Computed values

Task: estimate the r2SCAN result for kyanite (Al<sub>2</sub>SiO<sub>5</sub>) [P-1, #2] (+1.5% uniaxial strain parallel to [001]).
Answer: cell volume per atom 9.2 Å³/atom
Experiment gives unstrained Al2SiO5 (P-1) a volume of 9.13 Å³/atom (diffraction).

Task: estimate the PBEsol result for Pb<sub>2</sub>Ru [P4<sub>2</sub>/mnm, #136].
Answer: cell volume per atom 25.5 Å³/atom